Calculated properties

r2SCAN run on Ca2ZnGe2O7 (P-421m) finished: net moment = 0.00 μB/atom
r2SCAN+rVV10 run on Zn3Te2Se (Cc) finished: net moment = 0.00 μB/atom
r2SCAN+rVV10 run on Cu3SbTe3 (R-3) finished: net moment = 0.00 μB/atom
r2SCAN+rVV10 run on AgCrSe2 (silver chromium diselenide) (R3m) finished: net moment = 0.00 μB/atom; vs experiment: saturation moment per atom 0.7 μB (hexagonal delafossite-type, polar R3m, single crystal, in a saturating field, pulsed-field magnetization)